Simulation summary

| compound | space group | case | functional | remark | result | observed |
|---|---|---|---|---|---|---|
| InBAl₃Sb₅ | Imm2 | - | r²SCAN+SOC | - | formation energy -0.02 eV per atom | - |
| chalcopyrite CuAlS2 | I-42d | at 4 GPa | PBEsol | without LO-TO splitting | top zone-centre optical mode 462 cm⁻¹ | CuAlS2 (I-42d) at ambient pressure: highest zone-centre phonon = 446 cm⁻¹ (single crystal, 300 K, Raman scattering) |
| In₂Ga₂SSe₃ | Cm | - | r²SCAN+D3(BJ) | - | hole effective mass (harmonic mean over directions) 0.308 mₑ | - |
| ZrSnBr₈ | P2 | - | B3LYP+SOC | - | calculated Eg^dir 3.059 eV | - |
| CeSnO₄ | P4/mmm | (001)-plane biaxial strain: -1.5% | SevenNet-l3i5 (machine-learned potential) | - | minimum optical phonon frequency ω_min at the Γ point (imaginary modes negative) -182.4 cm⁻¹ | - |
| B19 MoRh | - | - | PBEsol | - | lattice parameter a 4.387 Å; cell length b 2.719 Å; lattice parameter c 4.781 Å; mass per unit volume 11.58 g cm⁻³; average nearest-neighbor distance 2.687 Å | - |
| YGaAl₂N₄ | Pmm2 | uniaxial strain ∥ [010]: +2.4% | MACE-MPA-0+D3(BJ) (machine-learned potential) | - | volume 12.4 Å³ per atom | - |
| K₅AuO₂Te | P4/mmm | - | BLYP | - | minimum optical phonon frequency ω_min at the Γ point (imaginary modes negative) 56.31 cm⁻¹ | - |
| ZnMg3S3Se | R3m | +1.5% biaxial strain in the (11-20) plane | r2SCAN | - | εs 7.3 | - |
| LiTaRuPb | F-43m | - | r2SCAN | - | volume 16.2 Å³ per atom | - |
| Mg₄LaY | F4̄3m | - | PBEsol | - | formation energy -0.09 eV per atom | - |
| Sr₄Sn₂TeSe₅ | C2/m | - | r2SCAN | - | CBM effective mass 0.28 mₑ | - |
| SrZnO2 | Pnma | - | PBEsol | - | minimum optical phonon frequency ω_min at the Γ point (imaginary modes negative) 42.14 cm⁻¹ | - |
| RbLi₂PBr₆ | R3̄ | - | SCAN+rVV10 | doubtful | hole effective mass (harmonic mean over directions) 2.587 mₑ | - |
| Sb₂SO₆ | C2/c | - | r2SCAN | doubtful: two programs disagree under PBEsol | hole effective mass (harmonic mean over directions) 1.195 mₑ | - |
| Ba2IrCu | Amm2 | - | MACE-MPA-0 (machine-learned potential) | - | volume 30.5 Å³ per atom | - |
| TiSeTe | C2/m | - | N12 | doubtful: it includes the strain energy of another functional's geometry | formation energy -0.87 eV per atom | - |
| ZrTi2O6 | Cm | at 7.5 GPa | r2SCAN | - | εs 30.5 | - |
| chalcopyrite ZnGeAs₂ | - | (001)-plane biaxial strain: +2.4% | Hartree-Fock | - | E_strain 9.951 meV per atom; mean in-plane stress σ∥ (positive = tensile) 2.811 GPa | - |
| LiVSe₃ | Cm | - | optB88-vdW | - | K0 25 GPa | - |
| LuZr₃ | P4/mmm | - | HSE06 | - | volume 25.1 Å³ per atom | - |
| W₃VC₄ | P6̄m2 | - | PBEsol | - | minimum optical phonon frequency ω_min at the Γ point (imaginary modes negative) 109.9 cm⁻¹; phonon contribution to the basal-plane electrical resistivity at 300 K 23.17 μΩ·cm; phonon-limited electrical resistivity ρc at 300 K 90.83 μΩ·cm; λep 0.342; electronic mean free path at T = 300 K 7.506 nm | - |
| IrN2 | P21/c | +1.2% biaxial strain in the (010) plane | HSE06 | - | maximum first-shell N–neighbour separation r_max 1.420 Å; relative change in the (010) interplanar spacing -0.330 % | - |
| RbCd₂BO₃Cl₂ | R32 | - | PBEsol | - | CBM effective mass 0.51 mₑ | - |
| Li₂BeGeSe₄ | I4̄ | - | r2SCAN | - | formation energy -0.93 eV per atom | - |
| Zr₄W | I4/m | - | PBEsol | - | single-crystal elastic constant C33 196.9 GPa; single-crystal elastic constant C44 38.96 GPa; ν (Hill average) 0.327; polycrystalline P-wave velocity 4.287 km s⁻¹; polycrystalline transverse sound velocity 2.174 km s⁻¹; elastic Debye temperature θD 264.3 K | - |
| Lu₃Pd₆AgAu₂ | C2/m | - | HSE12s | - | volume 17.4 Å³ per atom | - |
| ordered Hf₀.₅Ti₀.₅Ta₂ | F4̄3m | - | r2SCAN | - | calculated bandgap energy 0.00 eV | - |
| Y₆AlGaCN | F4̄3m | - | r2SCAN | - | formation energy -0.88 eV per atom | - |
| AuNi₂Zn | I4̄m2 | in the AuCu₂Zn lattice | r²SCAN+rVV10 | - | electronic density of states near the Fermi level (within about 0.2 eV) 1.134 states/eV per atom; average electron speed at the Fermi level 2.340 10⁵ m/s; spin polarisation in the vicinity of the Fermi level -69.43 %; largest local magnetic moment (spin contribution) 0.496 Bohr magnetons | - |
| BaPtH₂ | R3̄m | - | WC | - | CBM effective mass 0.35 mₑ | - |
| PbBr₃ | C2/m | shear strain of +3.38% between the [100] and [010] directions | rVV10 | - | E_strain 1.282 meV per atom; shear stress 0.356 GPa | - |